According to r2SCAN, PuMnH8 in P-4n2 has a largest atomic moment of 4.43 μB, a magnetisation of 0.82 T and a lead of parallel spins over the best other order of 3.5 meV per magnetic atom.
At the r2SCAN level, Ce2AlSi3 in Imm2 shows a formation energy of -0.68 eV per atom.
According to r2SCAN+U, KCrVO6 in P21 has a volume of 20.1 Å³ per atom.
According to r2SCAN, Be4FeNb in Cmmm has a density of 5.05 g/cm³, an energy above competing phases of 91 meV/atom, a cohesive energy of 4.53 eV/atom and a states at Fermi level of 0.37 per eV per atom.
At the r2SCAN level, CaBeB2C in Pnma shows a formation energy of -0.35 eV per atom.
According to r2SCAN, Cl3CrNa4Se in P4/nmm has a theoretical least direct gap of 0.17 eV.
According to r2SCAN, BaI3Li in P2_1/m has a volume of 38.7 Å³ per atom.
According to r2SCAN+rVV10, SrLaO2Cl in Cmcm has a theoretical band gap of 3.52 eV.
At the r2SCAN+rVV10 level, BrIrTh in P4/nmm shows a density of 11.19 g/cm³, an energy above competing phases of 113 meV/atom, a cohesive energy of 6.42 eV/atom and a states at Fermi level of 0.45 per eV per atom.
According to r2SCAN, Fe2Mn3Se6 in P-3m1 has a formation energy of -0.65 eV per atom.
According to HSE06, CuIrS2 in Pnma has a theoretical band gap of 1.43 eV.
At the HSE06 level, KBa2Ta3O10 in Amm2 shows a volume of 14.3 Å³ per atom.
According to derived from r2SCAN and from the RPA on formation and cohesion (on PBEsol's orbitals), rock-salt LaSb in Fm-3m has an excess of the RPA's formation energy over the functional's of 0.16 eV per atom.
At the PBE level, B2Co3Tm in P6/mmm shows a density of 9.51 g/cm³, an energy above competing phases of -32 meV/atom and a states at Fermi level of 0.51 per eV per atom.
At the PBE level, Ba2BrCuO2 in R-3m shows a density of 4.68 g/cm³, an energy above competing phases of -64 meV/atom and a cohesive energy of 4.56 eV/atom.
According to r2SCAN, rhombohedral Ca3SiO5 in R3m has a theoretical least direct gap of 3.82 eV.
At the HSE06 level, SrBiS2F in P4/nmm shows a theoretical band gap of 1.23 eV. As measured, it has an optical gap of 1.07 eV (at an unstated temperature, by optical absorption, on a powder).
According to r2SCAN, GeRh in Pnma has a magnetic moment of 0.00 μB per atom.
According to HSE06, TaSCl3 in P-1 has a theoretical band gap of 2.82 eV.
According to r2SCANh, Na2O6TeTi in R3 has a formation energy of -2.13 eV per atom.
According to HSE06, AuRbSe2 in C2/m has a formation energy of -0.61 eV per atom.
According to an optimally tuned hybrid (PBE-based), K2PtTe2 in Immm has a tuned share of exact exchange at short range of 33.6 % and a spread of the Wannier function that it's tuned on of 2.97 Å².
At the r2SCAN+U level, SrCo3O6 in C2 shows a density of 5.03 g/cm³ and an energy above competing phases of -23 meV/atom.
At the HSE06 level, F6HfHg in R-3 shows a theoretical band gap of 5.60 eV.
According to r2SCAN, Na2O10Si3Te in P-1 has a formation energy of -2.35 eV per atom.
At the r2SCAN level, FeNaS2 in Pna2_1 shows a density of 2.58 g/cm³, an energy above competing phases of -2 meV/atom and a cohesive energy of 3.82 eV/atom.
According to r2SCAN+rVV10, Au3Sb4Y3 in I-43d has a density of 9.31 g/cm³, an energy above competing phases of -52 meV/atom and a cohesive energy of 4.50 eV/atom. In the lab, Au3Sb4Y3 (I-43d) shows a density of 9.35 g/cm³ (directly measured density).
At the r2SCAN+U level, Cl3CrRb in I4/mcm shows a density of 3.18 g/cm³ and an energy above competing phases of 6 meV/atom.
According to r2SCAN+U, NiMn2GeO6 in R3 has a largest atomic moment of 4.05 μB, a magnetisation of 0.72 T and a lead of parallel spins over the best other order of -26.8 meV per magnetic atom.
At the r2SCAN+U+rVV10 level, Cl6TcV in P-31m shows a volume of 23.8 Å³ per atom.
According to r2SCAN+U, Cr7V3O16 in P1 has a formation energy of -2.38 eV per atom.
At the r2SCAN+rVV10 level, PbCoIO6 in P312 shows a formation energy of -0.93 eV per atom.